According to GFN1-xTB (tight binding), Nb1 S1 Se7 W3 (space group No. 8) has a density of states within about 0.4 eV of the Fermi energy of 0.410 states/eV per atom.
At the r²SCAN level, L12 ScPd3 (space group Pm-3m) shows a density of states within about 0.4 eV of the Fermi energy of 0.635 states/eV per atom.
According to PBEsol, Al6 Cu1 Ni2 Pt3 (space group No. 65) has a density of states within about 0.4 eV of the Fermi energy of 0.351 states/eV per atom.
At the PBEsol level, Cu6SiO8 (space group F-43m) shows a density of states within about 0.4 eV of the Fermi energy of 0.605 states/eV per atom, a spin polarization P close to the Fermi level of 9.32 % and a maximum atom-resolved spin moment of 0.419 μB.
According to GAM, B1-MoN (space group Fm-3m) has a density of states within about 0.4 eV of the Fermi energy of 0.899 states/eV per atom.
At the LDA level, C2CuN2Se2 (space group C2/m) shows a density of states within about 0.4 eV of the Fermi energy of 0.271 states/eV per atom, a spin polarization P close to the Fermi level of -0.89 % and a maximum atom-resolved spin moment of 0.142 μB.
According to SOGGA, BaSrCo4P8 (space group P4/mmm) (at 12 GPa) has a density of states within about 0.4 eV of the Fermi energy of 0.520 states/eV per atom.
At the LAK level, L10 PtFe (space group P4/mmm) (remark: not the ground state) shows a density of states within about 0.4 eV of the Fermi energy of 0.742 states/eV per atom and a maximum atom-resolved spin moment of 3.473 μB. Measurements on it find an ordered moment of 2.8 μB (for Fe, by neutron diffraction, on a bulk sample).